crystal & symmetry & system & theory & remark & volume per atom [A^3/atom] & experiment \\
\hline
Cd3Hg3SSe5 & P3m1 & - & WC & - & 27.6 & - \\
silicon carbide & #8 & +0.8% strain applied along the [010] axis & Tersoff (force field) & doubtful: it relaxed to a cell whose proportions differ from the given one's by over 8% & 11.3 & unstrained SiC (R3m): volume 10.33 Å³/atom (diffraction) \\
TaW$_7$N$_8$ & #42 & - & LDA & - & 10.0 & - \\
W6PtCo & Pm-3 & - & PET-OMat-S (machine-learned potential) & - & 15.5 & - \\
Ti$_5$Cr$_2$N$_7$ & #12 & C2/m-ordered, unlike-pair fraction 48% & SevenNet-0 (machine-learned potential) & - & 9.4 & - \\
La$_2$IrAuSi$_2$ & #44 & +1.5% strain applied along the [100] axis & PBEsol & - & 22.0 & - \\
BiAsSe$_2$Te & #160 & - & LDA & - & 26.2 & - \\
TiNbSiGe & #47 & +3% strain applied along the [001] axis & PET-OMat-S (machine-learned potential) & - & 16.2 & - \\